{"formula": "YAuOSe", "sg": "#129", "xc": "r²SCAN shifted to the HSE06 gap", "refractive index at 589 nm (across c)": 3.24, "refractive index at 589 nm (along c)": 3.56}
{"formula": "sodium zinc tin oxide Na2ZnSnO4", "sg": "#10", "xc": "r²SCAN", "nearest neighbours (Sn–O) [Å]": 2.05, "nearest neighbours (Zn–O) [Å]": 2.14, "nearest neighbours (Na–O) [Å]": 2.33}
{"formula": "ZrAgGa2", "sg": "P4/mmm", "xc": "r²SCAN", "elastic constant (C11) [GPa]": 167, "elastic constant (C12) [GPa]": 89.3, "elastic constant (C13) [GPa]": 82.0, "elastic constant (C33) [GPa]": 179, "elastic constant (C44) [GPa]": 65.3, "elastic constant (C66) [GPa]": 68.0}
{"formula": "Ba2HfVS6", "sg": "Fm-3m", "xc": "r²SCAN", "states at the Fermi level [per eV per atom]": 0.62}
{"formula": "Ag2Ni2F7", "sg": "Fd-3m", "xc": "r²SCAN", "mean spins with what they induce (Ag) [μB]": 1.42, "mean spins with what they induce (Ni) [μB]": 3.07}
{"formula": "C3H6ClN3", "sg": "P21/c", "xc": "HSE", "computed least direct gap [eV]": 5.88, "computed band gap with spin-orbit coupling [eV]": 5.78}
{"formula": "Zn2SnSiN4", "sg": "#82", "xc": "r²SCAN", "electron mass (in the ab plane) [m_e]": 0.22, "electron mass (along c) [m_e]": 0.23}
{"formula": "Heusler Ni2VAl", "xc": "r²SCAN", "mean Bader basin volume (Ni) [Å³]": 15.7, "mean Bader basin volume (V) [Å³]": 9.8, "mean Bader basin volume (Al) [Å³]": 6.2}
{"formula": "C12H10CdCl2N6S2", "sg": "#13", "xc": "r²SCAN+rVV10", "field gradient Vzz (Cd) [×10²¹ V/m²]": -15.8, "field gradient's asymmetry (Cd)": 0.01, "field gradient Vzz (S) [×10²¹ V/m²]": 20.1, "field gradient's asymmetry (S)": 0.16, "quadrupole coupling size (S) [MHz]": 33.7, "highest NQR line (S) [MHz]": 16.9}
{"formula": "barium indium tin telluride Ba2InSnTe5", "sg": "#36", "xc": "r²SCAN+rVV10", "mean Bader charge (Ba) [e]": 1.41, "mean Bader charge (In) [e]": 0.79, "mean Bader charge (Sn) [e]": 0.77, "mean Bader charge (Te) [e]": -0.87}
{"formula": "BiCuIO6", "sg": "#15", "xc": "r²SCAN", "nearest neighbours (I–O) [Å]": 1.86, "nearest neighbours (Cu–O) [Å]": 1.98, "nearest neighbours (Bi–O) [Å]": 2.34}
{"formula": "hafnium titanium indium nitride HfTi2InN", "sg": "#123", "xc": "r²SCAN", "unscreened plasma energy of free electrons [eV]": 1.76, "lowest plasmon [eV]": 16.54, "sunlight absorbed by an opaque piece [%]": 48, "daylight through a 10 nm film [%]": 19, "width of hyperbolic range [eV]": 0.00, "mean interband ε2 from 800 to 2500 nm": 32}
{"formula": "tantalum cobalt phosphide TaCoP", "sg": "#62", "xc": "r²SCAN", "sizes of spin moments (with spin-orbit coupling, Co) [μB]": 0.72, "net spin moment (with spin-orbit coupling) [μB per formula unit]": 0.74}
{"formula": "rubidium cobalt titanium sulfide RbCoTiS3", "sg": "#11", "xc": "r²SCAN", "energy above hull [meV/atom]": 1, "cohesive energy [eV/atom]": 4.46, "density [g/cm³]": 3.68}
{"formula": "PtZn2 intermetallic", "sg": "#63", "xc": "r²SCAN", "reflectance (450 nm) [%]": 45, "reflectance (550 nm) [%]": 59, "reflectance (633 nm) [%]": 67, "reflectance (650 nm) [%]": 68}
{"formula": "Sc4Pt2AgGa intermetallic", "sg": "#166", "xc": "r²SCAN", "interband ε2 (0.5 eV)": 97, "interband ε2 (0.75 eV)": 41, "interband ε2 (1 eV)": 22, "interband ε2 (1.25 eV)": 12, "interband ε2 (1.5 eV)": 9.1, "interband ε2 (2 eV)": 6.3}
{"formula": "Y4Ru3Ag", "sg": "P4/mmm", "case": "99Ru Mössbauer spectrum", "xc": "r²SCAN", "mean isomer shift against Ru metal [mm/s]": -0.13}
{"formula": "thulium zinc germanide Tm4Zn5Ge6", "sg": "#36", "xc": "r²SCAN", "colour CIELAB (L*)": 78, "colour CIELAB (a*)": -1, "colour CIELAB (b*)": 0.00, "colour CIELAB (C*)": 1}
{"formula": "potassium sodium cadmium bromide KNaCd2Br6", "sg": "#146", "xc": "r²SCAN+rVV10", "electron effective mass [m_e]": 0.36}
{"formula": "Al2Si2O5(OH)4", "sg": "#9", "xc": "r²SCAN+rVV10", "volume [Å³/atom]": 9.5, "experimental value": "volume 9.67 Å³/atom (12 K, diffraction)"}
{"formula": "CaMg9Pd3 intermetallic", "sg": "#12", "xc": "r²SCAN", "shear modulus [GPa]": 25.4, "Young's modulus [GPa]": 66.4, "Poisson ratio": 0.31, "density [g/cm³]": 3.64, "hydrostatic bulk modulus [GPa]": 56.7, "universal anisotropy index": 1.3}
{"formula": "thallium silver aluminum fluoride TlAg2AlF6", "sg": "#148", "xc": "r²SCAN shifted to the HSE06 gap", "onset of direct absorption at 1 per μm [eV]": 4.23, "computed onset above band gap [eV]": 0.01, "onset of direct absorption at 10 per μm [eV]": 4.78, "direct absorption at 589 nm [per μm]": 0.00, "efficiency of an ideal solar cell 0.5 μm thick by direct absorption [%]": 0.0}
{"formula": "rubidium mercury fluoride RbHg2F8", "sg": "#2", "xc": "r²SCAN", "magnetic moment [μB/atom]": 0.00}
{"formula": "Ni5Pt6Sn intermetallic", "sg": "#71", "xc": "r²SCAN", "mean Bader basin volume (Ni) [Å³]": 10.1, "mean Bader basin volume (Pt) [Å³]": 17.0, "mean Bader basin volume (Sn) [Å³]": 13.4}